3C-AlN / r2SCAN / atomic volume: 10.4 Å3/atom [lab value: AlN (P63mc): volume 10.43 Å³/atom (diffraction)]